Calculated properties

[HSE06] rhombohedral CrCl3 (R-3), sheet, 1 layer: calculated bandgap energy = 4.0 eV [lab value: CrCl3 (2D monolayer of edge-sharing CrCl6 octahedra, R-3): band gap = 2.68 eV (monolayer, film, 4.3 K, scanning tunnelling spectroscopy)]
[HSE06] Ag5Al, (11-20) film, about 9 Å thick ({110} on the underlying cubic axes), with Au for the outermost Ag: calculated bandgap energy = 0.0 eV
[HSE12s] Zr2WVC4 (R3m), (11-20) surface, 4.7 Å thick film: calculated bandgap energy = 0.0 eV
[HSE06] Mg3La4Y (P4/mmm), (110) surface, 5.4 Å thick film: calculated bandgap energy = 0.0 eV
[r2SCAN] IrNi (I41/amd), (100) surface, 7.3 Å thick film: calculated bandgap energy = 0.0 eV
[HSE06] Sc4Rh2Ga (R-3m), (0001) surface, 21.8 Å film: calculated bandgap energy = 0.0 eV
[HSE06] SrCuGe (I41md), (110) surface, 7.6 Å thick film: calculated bandgap energy = 0.0 eV
[HSE06] CoPd5 (Cmmm): calculated bandgap energy = 0.0 eV
[HSE06] Pd2Sn4Sb (R-3m), (0001) surface, 9.5 Å thick film: calculated bandgap energy = 0.0 eV
[HSE12s] RbLiBr2 (Immm), (001) surface, 7.7 Å thick film: calculated bandgap energy = 5.0 eV
[r²SCAN+D3(BJ)] Hf2ZrSn2S10 (Cm), sheet, 1 layer: calculated bandgap energy = 1.2 eV
[r2SCAN] Cd3Se2Te (Cc), (010) surface, 7.6 Å film: calculated bandgap energy = 1.7 eV
[TASK] CuAgCdGeSe2Te2 (P1): calculated bandgap energy = 0.5 eV
[HSE03] SrAuAs (I41md): calculated bandgap energy = 0.0 eV
[HSE06] Li6Be3Si2Ge (Imm2): calculated bandgap energy = 0.7 eV
[HSE06] CoGe (Pnma): calculated bandgap energy = 0.0 eV [lab value: CoGe (P213): band gap = 0 eV (metallic, no gap)]
[HSE06] Mn4Si3Ge (R3): calculated bandgap energy = 0.0 eV
[PBEsol] TiNb2Mo3 (P4/mmm), (101) surface, 12.0 Å thick film: calculated bandgap energy = 0.0 eV
[HSE06] Ca2Ni (Cmcm): calculated bandgap energy = 0.0 eV
[HSE06] Nb3MoAl4 (I4mm): calculated bandgap energy = 0.0 eV
[LDA] SrCaPb2Te4 (P2/m): calculated bandgap energy = 1.5 eV
[HSE06] La2STe2 (Cmc21), (010) surface, 8.8 Å thick film: calculated bandgap energy = 2.1 eV
[DSH] β-PbO (Pbcm): calculated bandgap energy = 3.5 eV [lab value: band gap = 2.8 eV (massicot)]
[HISS] Cs2IrOCl5 (Cmcm): calculated bandgap energy = 3.5 eV
[HISS+SOC] W2Mo3S6Se4 (Cm), freestanding sheet, 2-layer slab: calculated bandgap energy = 1.7 eV
[r2SCAN] VSCl (C2/m), sheet, 2 layers (remark: doubtful: the cells may be in different spin or electronic states, so their differences needn't come from the stated change): calculated bandgap energy = 0.7 eV
[HISS] SrAsH (P21/m), (110) surface, 12.6 Å film: calculated bandgap energy = 1.8 eV
[HSE06] YMn2Ga4 (I4/mmm): calculated bandgap energy = 0.0 eV
[rev-vdW-DF2] YbPdZn, (001) thin film, around 8 angstroms thick, outermost ytterbium swapped out for cerium (remark: 4f levels left out): calculated bandgap energy = 0.0 eV
[HSE06] Sc3Pt4In (R-3m), (10-10) surface, 5.3 Å film: calculated bandgap energy = 0.0 eV
[HSE06] Ru2SnPb3 (Fmm2): calculated bandgap energy = 0.0 eV
[PBEsol+DMFT] V2AuS4 (Imm2): calculated bandgap energy = 0.0 eV